First-principles data

Formula  Symmetry  Case  Functional  Remark  Result  expt.
CoFeP  Amm2, no. 38  -  RPBE  -  calculated VBM–CBM gap 0.0 eV  -
TlCr₂  I4/mmm, no. 139  -  DFT (LDA)  -  density of states N(E) averaged over approximately E_F ± 0.2 eV 0.939 states/eV per atom; average Fermi velocity 2.927 10⁵ m/s  -
CuMgO₂  P4/nmm, no. 129  -  rev-vdW-DF2  -  average volume per atom 13 Å^3/atom  -
TiZrPb₂O₆  P4mm, no. 99  -  DFT (PBEsol)  -  calculated smallest direct gap 2.796 eV  -
Mo₂W₅N₇  P6̄m2, no. 187  at 4 GPa  DFT (r2SCAN)  -  average volume per atom 10 Å^3/atom  -
PbCdAs₂  P4̄m2, no. 115  at 4 GPa  SCAN  doubtful  density of states N(E) averaged over approximately E_F ± 0.2 eV 0.110 states/eV per atom  -
IrMn₃  P6₃/mmc, no. 194  +0.8% biaxial strain in the (11-20) plane  DFT (PBEsol)  -  average volume per atom 11 Å^3/atom  -
ordered Ga₀.₈₇₅Al₀.₁₂₅P  P4̄m2, no. 115  -1.2% biaxial strain in the (001) plane  r²SCAN+D3(BJ)  -  calculated VBM–CBM gap 1.7 eV  -
Al₆Ir₂Pt  Pmmm, no. 47  -1% biaxial strain in the (001) plane  DFT (r2SCAN)  -  density of states N(E) averaged over approximately E_F ± 0.2 eV 0.350 states/eV per atom  -
HfZrTaSe6  -  sheet, -0.75% biaxial strain in its plane  DFT (PBE)  -  work function φ 5.0 eV  -
antiperovskite Fe3RhN  Pm-3m  +1% biaxial strain in the (001) plane, other dimensions held  DFT (PBEsol)  -  calculated VBM–CBM gap 0.0 eV  -
alpha-cristobalite-like CO₂  -  -3.6% biaxial strain in the (001) plane, other dimensions held  DFT (PBEsol)  -  minimum optical phonon frequency ω_min at the Γ point (imaginary modes negative) 185.7 cm^-1; ε_∞ (isotropic average) 3.364; zero-frequency electronic refractive index (directional average) 1.834; birefringence Δn (n_e − n_o) 0.033  unstrained CO2 (cubic): refractive index = 1.4 (at 589 nm, solid CO2)
TiMg₂GeO₆  R3, no. 146  -  MACE-MPA-0 (machine-learned potential)  -  compression modulus 158 GPa  -
Al₂Ga₆TeSe₇  P3m1, no. 156  -  r²SCAN+D3(BJ)  -  average volume per atom 25 Å^3/atom  -
V₂NbGe₂  P4/mbm, no. 127  -  DFT (PBE)  -  a 6.813 Å; lattice parameter c 3.270 Å  -
RuSrO₃  I4/mcm, no. 140  -  DFT (PBEsol)  -  magnetic moment per atom 0.3 μ_B/atom  RuSrO3 (Pnma): net moment = 0.324 μB/atom (roughly, extrapolated to 0 K, by SQUID magnetometry, on a single crystal)